r2SCAN meta-GGA gives Cs2CdBr (space group No. 63) a density of states within about 0.4 eV of the Fermi energy of 0.410 states/eV per atom and a maximum zone-centre vibrational frequency of the computational cell of 120.8 1/cm. HSE03 predicts that V2Cu3Pd3 (space group No. 21) (remark: not the ground state) has a computed band gap of 0.00 eV. TPSS gives hcp iridium (remark: doubtful) a mean Fermi velocity ⟨vF⟩ of 5.242 10⁵ m/s. DFT (PBEsol) predicts that ordered Si0.5Ge0.5 (space group No. 166) (-1.5% biaxial strain in the (0001) plane) has an energy relative to the unstrained structure of 6.006 meV/atom and an average of the two in-plane principal stresses (tension taken as positive) of -3.086 GPa. r2SCAN meta-GGA predicts that In2AuBi3 (space group No. 8) has a frequency of the lowest Γ-point optical mode (negative values denote imaginary frequencies) of 16.04 1/cm. GFN1-xTB (tight binding) predicts that WSSe (space group No. 160) (+1% biaxial strain in the (0001) plane) (remark: doubtful: it relaxed to a cell whose proportions differ from the given one's by over 8%) has an atomic volume of 17.8 Å³ per atom. Experiment gives CuAlS2 (I-42d) a static permittivity of 7. DFT (PBEsol) predicts that CuAlS2 (space group R-3m) has a static εr of 10.0. PET-MAD-S 1.6 (machine-learned potential) gives InSn2Te3 (space group P-3m1) an E_f of -0.31 eV/atom.